Computed values

revTPSS run on tetragonal Sr2CaZn3 [P4/mmm] finished: E_f = -0.1 eV per atom
GGA-PBEsol run on rhombohedral CaLaAsSe [R3m] finished: CBM effective mass = 0.31 m₀
r²SCAN run on trigonal SrLaAg2Ga2 [P-3m1], +2.4% axial strain along [11-20] at fixed cross-section finished: average nearest-neighbor distance ⟨dNN⟩ = 2.906 Å, shortest bond length from Sr to its first coordination sphere = 3.446 Å
r²SCAN run on tetragonal BaCaW2O8 [I-4] finished: E_f = -2.8 eV per atom
r²SCAN run on Ra2MgF6 [I4/mmm] finished: cell volume per atom = 16 Å³ per atom
r²SCAN run on cubic MnCu4In [F-43m], +1% strain applied along the [110] axis finished: density of states within about 0.2 eV of the Fermi energy = 0.323 states/eV per atom, spin polarisation of the electronic states near the Fermi level = 25.25 %, maximum spin magnetic moment on a single atom = 4.303 μ_B, strain-induced change in total energy = 0.549 meV per atom, σ (uniaxial, tension positive) = 1.321 GPa; vs lab value: unstrained MnCu4In (P63mc): ordered moment = 4.5 μB (for Mn, at 22 K, by neutron diffraction)
r²SCAN run on MgRuGe2O6 [C2/m] finished: E_f = -1.6 eV per atom
r²SCAN run on CsYSeTe [R3m] finished: E_f = -1.8 eV per atom
r²SCAN run on orthorhombic bismuth metasilicate [Cmc21], -1% strain applied along the [100] axis (remark: without LO-TO splitting) finished: top zone-centre optical mode = 1031 cm^-1
r²SCAN run on trigonal InAl3SbAs3 [P3m1], +1.5% biaxial strain parallel to (10-10) finished: strain-induced change in total energy = 4.790 meV per atom, average of the two in-plane principal stresses (tension taken as positive) = 1.950 GPa
HSE run on rhombohedral Y3As2 [R-3m] finished: calculated bandgap = 0.0 eV
GGA-PBEsol run on AlIn3S4 [Pm-3m] finished: volumetric mass density = 5.008 g cm⁻³, average nearest-neighbor distance ⟨dNN⟩ = 2.746 Å, lattice constant a = 5.492 Å, ⟨d⟩ from the S site to its 6 NNs = 2.746 Å